Calculated properties

Formula & Symmetry & Functional & Volume per atom [Å³ per atom] & experimental value \\
\hline
VW$_{2}$Ge$_{3}$Si$_{3}$ & I4mm & GGA-PBEsol & 13.9 & - \\
PbSn$_{2}$CdTe$_{4}$ & Pmmm & GGA-PBEsol & 30.6 & - \\
ZrFe$_{2}$Al & Immm & MACE-MPA-0 (machine-learned potential) & 14.1 & - \\
tetragonal silver indium sulfide & - & WC & 24.2 & volume 24.16 Å³/atom (diffraction) \\
CoNiAu$_{2}$Sn$_{8}$ & I4/mmm & BLYP & 25.2 & - \\
ScNi$_{4}$Pt & Cmmm & MACE-MPA-0 (machine-learned potential) & 13.9 & - \\
Mn$_{2}$ReCdGe$_{2}$ & Cccm & HISS & 19.0 & - \\
InSc$_{3}$O$_{6}$ & Cm & r²SCAN & 12.4 & - \\
Zr2N & I41/amd & GGA-PBEsol & 16.0 & - \\
IrNiCu$_{2}$Ag$_{3}$ & Cm & r²SCAN & 14.2 & - \\
Ga$_{6}$PAs$_{5}$ & C2 & GGA-PBEsol & 22.2 & - \\
As$_{4}$Te$_{3}$ & C2/m & PET-OMat-S+D3(BJ) (machine-learned potential) & 25.0 & - \\
Ir$_{2}$Si & Pnma & HSE & 13.3 & - \\
Cu$_{6}$AlAg & Cmmm & PET-OMAD-S (machine-learned potential) & 12.4 & - \\
AgCuIn4 & P4/mmm & HSE12+SOC & 22.6 & - \\
TaPd$_{3}$ & P6$_{3}$/mmc & PET-OMat-S (machine-learned potential) & 15.5 & TaPd3 (I4/mmm): volume 15.01 Å³/atom (diffraction) \\
RuB$_{2}$ (ruthenium diboride) & Pmmn & GGA-PBEsol & 8.8 & volume 8.97 Å³/atom (diffraction) \\
CrFe$_{3}$Sb$_{4}$ & P$\bar{3}$m1 & GGA-PBEsol & 17.2 & - \\
Co3NiGe8 & C2 & r²SCAN & 14.2 & - \\
YSI & Pmmn & SevenNet-0+D3(BJ) (machine-learned potential) & 33.4 & - \\
Ta$_{4}$RuRh$_{3}$Ga$_{2}$Al$_{2}$ & Imm2 & r²SCAN & 15.1 & - \\
Ca$_{6}$Mg$_{5}$Al & Immm & GGA-PBEsol & 29.1 & - \\
VOBr$_{2}$ (vanadium oxydibromide) & Immm & rVV10 & 21.2 & - \\
CaCu$_{6}$Ge$_{2}$ & P4/mmm & PET-OMat-S (machine-learned potential) & 15.1 & - \\